Computed values

compound; symmetry; theory; volume [Å^3/atom]; experiment
intermetallic Ca2YPt; Pnma; PBE; 30.0; -
copper iron sulfide (CuFe2S6); P21/c; r2SCAN+rVV10; 14.3; -
cesium zirconium tin fluoride (CsZrSnF7); P-1; r2SCAN; 18.1; -
lithium calcium hydride (LiCaH3); Pnma; r2SCAN; 10.3; -
tetragonal Mo5Si3; I4/mcm; PBE; 14.4; volume = 14.17 Å³/atom (diffraction)
intermetallic Y2Fe; I4/mcm; PBE; 24.0; -
In2Ge3Te3O18; P321; r2SCAN; 10.8; -
Cd3(PO4)2 (cadmium orthophosphate); R-3m; r2SCAN; 11.1; Cd3(PO4)2 (Cmce): volume = 12.59 Å³/atom (diffraction)
intermetallic CaMgNi4; F-43m; r2SCAN; 14.0; -
europium scandium antimonide (EuScSb); I4/mmm; r2SCAN+rVV10; 28.1; -
U2SiAs; Cmcm; r2SCAN; 24.0; -
bismuth thorium oxide (Bi2ThO5); R-3m; r2SCAN+rVV10; 14.9; -
Re4As6Se3; R3m; r2SCAN; 19.4; -
YGeBr; P4/nmm; r2SCAN; 24.6; -
strontium tin phosphide (Sr2SnP2); Pnma; r2SCAN+rVV10; 29.9; -
lead indium iodide (PbInI3); Cmcm; HSE06; 42.5; -